| crystal | symmetry | system | measured | method | atomic volume [Å³ per atom] |
|---|---|---|---|---|---|
| Ag3Tl2BiO6 | C2/m | +0.8% biaxial strain in the (100) plane | - | PET-OMAD-S (machine-learned potential) | 16.8 |
| HgBaNaSb | F-43m | - | - | DFT (r2SCAN) | 32.6 |
| hcp Pb | P63/mmc | started as C2/m | volume 29.31 Å³/atom (diffraction) | DFT (LDA) | 29.0 |
| Nb2V | I4/mmm | - | - | hybrid DFT (HSE06) | 16.3 |
| GaCuV2 | P4/mmm | - | - | hybrid DFT (HSE06) | 12.9 |
| RhLuH6 | R-3m | - | - | DFT (r2SCAN) | 7.9 |
| Au2As | Fm-3m | - | - | MACE-MPA-0 (machine-learned potential) | 20.7 |
| Pb6S3SeTe2 | C2/m | - | - | DFT (r2SCAN) | 29.7 |